{"compound": "trigonal AlCu2GaO4", "space_group": "P-3m1", "method": "DFT (PBEsol)", "remark": "without LO-TO splitting", "top zone-centre optical mode [cm⁻¹]": 775}
{"compound": "trigonal Al3As2Sb", "space_group": "P3m1", "system": "in the unit cell of Ga3As2Sb", "method": "DFT (PBEsol)", "remark": "without LO-TO splitting", "top zone-centre optical mode [cm⁻¹]": 372}
{"compound": "Co4GeSi3", "space_group": "R3", "method": "GFN1-xTB (tight binding)", "remark": "without LO-TO splitting", "top zone-centre optical mode [cm⁻¹]": 411}
{"compound": "tetragonal Al3Sn", "space_group": "I4/mmm", "method": "DFT (PBEsol)", "remark": "without LO-TO splitting", "top zone-centre optical mode [cm⁻¹]": 245}
{"compound": "2H-Se2W", "system": "+3% biaxial strain parallel to (0001)", "method": "GFN1-xTB (tight binding)", "remark": "without LO-TO splitting", "top zone-centre optical mode [cm⁻¹]": 298, "expt.": "unstrained Se2W (P63/mmc): highest zone-centre phonon = 310 cm⁻¹ (resonant Raman scattering)"}
{"compound": "cubic O4SiZr", "space_group": "F-43m", "system": "in the unit cell of GeSiO4", "method": "rigid-ion Morse (force field)", "remark": "without LO-TO splitting", "top zone-centre optical mode [cm⁻¹]": 1623, "expt.": "unstrained O4SiZr (zircon, tetragonal, I41/amd): highest zone-centre phonon = 1008 cm⁻¹ (Raman spectroscopy)"}
{"compound": "L12 Al3Lu", "system": "+2% biaxial strain parallel to (001)", "method": "DFT (PBEsol)", "remark": "without LO-TO splitting", "top zone-centre optical mode [cm⁻¹]": 280}
{"compound": "tetragonal HfO2", "method": "PET-OMAD-S (machine-learned potential)", "remark": "without LO-TO splitting", "top zone-centre optical mode [cm⁻¹]": 654, "expt.": "HfO2 (monoclinic, P21/c): highest zone-centre phonon = 774 cm⁻¹ (highest Raman-active mode, Raman spectroscopy)"}
{"compound": "AgAuSe", "space_group": "Cmcm", "system": "on the lattice of AgAuS", "method": "optB88-vdW", "remark": "doubtful: it relaxed to a cell whose proportions differ from the given one's by over 8%; without LO-TO splitting", "top zone-centre optical mode [cm⁻¹]": 224}
{"compound": "monoclinic C4Nb2TaTi", "space_group": "P2/m", "system": "+2.4% [010] uniaxial strain", "method": "r2SCAN meta-GGA", "remark": "without LO-TO splitting", "top zone-centre optical mode [cm⁻¹]": 714}
{"compound": "CsCl-type RuSi", "space_group": "Pm-3m", "system": "(001) biaxial strain, ε_∥ = +1.6%, ε_⊥ = 0", "method": "PET-OMat-S (machine-learned potential)", "remark": "without LO-TO splitting", "top zone-centre optical mode [cm⁻¹]": 203}
{"compound": "rammelsbergite (As2Ni)", "space_group": "Pnnm", "system": "[010] axis strained by +3.6%, remaining dimensions unchanged", "method": "PET-OMat-S (machine-learned potential)", "remark": "without LO-TO splitting", "top zone-centre optical mode [cm⁻¹]": 258}
{"compound": "GaAlN2", "space_group": "P3m1", "system": "on the lattice of InAlN2", "method": "DFT (PBEsol)", "remark": "without LO-TO splitting", "top zone-centre optical mode [cm⁻¹]": 562}
{"compound": "hexagonal BN", "space_group": "P-6m2", "system": "(0001) biaxial strain, ε_∥ = -2.4%, ε_⊥ = 0", "method": "GFN1-xTB (tight binding)", "remark": "without LO-TO splitting", "top zone-centre optical mode [cm⁻¹]": 1405, "expt.": "unstrained BN (hexagonal, AA' stacking, P63/mmc): highest zone-centre phonon = 1366 cm⁻¹ (Raman spectroscopy)"}
{"compound": "Se2Sn", "system": "two-dimensional (2D) nanosheet, biaxially strained in plane by +2.4%", "method": "SevenNet-0+D3(BJ) (machine-learned potential)", "remark": "without LO-TO splitting", "top zone-centre optical mode [cm⁻¹]": 188}
{"compound": "FeCo5Pt6", "space_group": "Cmmm", "method": "MACE-MPA-0 (machine-learned potential)", "remark": "without LO-TO splitting", "top zone-centre optical mode [cm⁻¹]": 229}